Calculated properties

Crystal  Symmetry  Case  Theory  Remark  Result  observed
HfMoN2  P-6m2, No. 187  -  GGA-PBE  -  lattice constant a 3.639 Å; lattice constant c 4.446 Å; density 9.851 g/cm³; mean distance to the nearest neighbour 2.101 Å; shortest distance between two atoms 2.101 Å  -
Ru2CuAl6  C2/m  (100) surface, 12.5 Å film  WC  doubtful: it includes the strain energy of another functional's geometry  surface energy 1.76 J/m²  -
NaAlTe2  Amm2, No. 38  neutral Al antisite on the Na site, 36-atom supercell, referenced to the pure elements  PBE+D3(BJ)  -  formation energy 0.44 eV  -
CdMgTe2  P3m1  (11-20) surface, 9.1 Å film  HSE06@PBE  -  calculated band gap 2.82 eV  -
LaSi2TaO8  I-4m2  (100) surface, 10.3 Å film  GGA-PBEsol  -  ionization energy 6.98 eV  -
TiSb2  I4/mcm  (101) surface, 11.0 Å film  r²SCAN  -  density of states within about 0.2 eV of the Fermi level 0.565 states/eV per atom  -
Be2GeSiAs4  I-4, No. 82  neutral Si vacancy defect, 40-atom supercell, referenced to the pure elements  MACE-MPA-0 (machine-learned potential)  -  formation energy 2.70 eV  -
ordered Sn0.5Ge0.5O2  I4_1/a, No. 88  -  SevenNet-0+D3(BJ) (machine-learned potential)  -  volume 10.6 Å³ per atom  -
Th2SiGe  -  (010) film, about 12 Å thick (on the ordered crystal's own axes), with Sc for the outermost Th  GGA-PBEsol  -  work function 3.72 eV  -
In2SbBi  P4mm, No. 99  -  PBEsol+D3  -  calculated band gap 0.00 eV  -
ZnTe  F-43m  (110) surface, 8.6 Å film  GGA-PBE  -  ionization energy 5.14 eV  ionisation energy 5.76 eV ((110) face)
Mo4S3TeSe4  Pm, No. 6  -  rev-vdW-DF2  -  hole mass (harmonic mean over directions) 1.105 m_e; energy of mixing from Mo4S3Te5 and Mo4S3Se5 in the Pm structure 8.727 meV/atom  -
calcite CaCO3  R-3c  neutral O vacancy, 30-atom cell, from the pure elements  revTPSS  doubtful: it includes the strain energy of another functional's geometry  formation energy 4.52 eV  -
Pt3PdSi2  C222, No. 21  Ag substitutional on Pd, on 1 of 4 sublattice sites  GGA-PBE  -  density of states within about 0.4 eV of the Fermi level 0.320 states/eV per atom  -
Pt2Ni6GeSi3  Pm, No. 6  As substitutional on Si (site 1 of 3), on 1 of 6 sublattice sites  r²SCAN+SOC  doubtful: it includes the strain energy of another functional's geometry  substitution energy 1.16 eV  -
Fe5PtNi4  P4/mmm, No. 123  (110) facet, 5.4 Å thin film  GGA-PBEsol  -  surface energy 2.61 J/m²  -
low quartz (silica)  -  (0001) facet, 5.4 Å thin film  GGA-PBE  -  calculated band gap 3.49 eV  bulk SiO2 (α-quartz, P3121): band gap 8.9 eV
La2Ni2In  P4/mbm, No. 127  -  vdW-DF  -  density of states within about 0.2 eV of the Fermi level 0.701 states/eV per atom  -
InB2AlP4  Amm2, No. 38  -  GGA-PBEsol  -  bulk modulus 108 GPa  -
HfPtGe2  Pmn2_1, No. 31  (100) facet, 7.7 Å thin film  rev-vdW-DF2  -  work function 4.59 eV  -
Hf3ZrSe6S2  -  isolated sheet  GGA-PBE  -  formation energy -1.41 eV per atom  -
Zn2HfSnO6  R3, No. 146  -  GGA-PBE  -  lattice constant a 5.340 Å; lattice constant c 14.41 Å  -
Mg3CuCl8  P2/m, No. 10  isolated sheet, 1-layer  PBE+D3(BJ)  -  work function 6.80 eV  -
ordered Nb0.5Ta0.5Si  Pmm2, No. 25  As substitutional on Si (next to 2 Nb, 6 Si and 4 Ta), 25% As-doped  WC  -  density of states within about 0.4 eV of the Fermi level 0.494 states/eV per atom  -